Simulation summary

compound; symmetry; system; functional; calculated energy gap [eV]; measured
Zr2SnS2Se4; P3m1; -2.4% uniaxial strain along [11-20]; TASK; 0.7; -
PdPtSn2S8; P-1; -; mTASK; 1.0; -
GaS; R-3m; -; N12-SX; 2.6; GaS (3-layer polytype, R-3m): band gap 2.55 eV (film, room-temperature photoluminescence)
ordered GeS1.5Se0.5; Pm; on the lattice of Hf2S3Se; rev-vdW-DF2; 0.2; -
LaNiCuGa; R3m; -1.5% uniaxial strain along [1-100]; HSE03; 0.0; -
Li3LaSb2; P-3m1; -; LC-ωPBE; 4.1; -
Cu2Al2S3Te; C2; +2.25% biaxial strain in the (100) plane, other dimensions held; LDA; 1.2; -
Pb2Zn3S2Se3; R3m; -; r²SCAN+rVV10+SOC; 0.2; -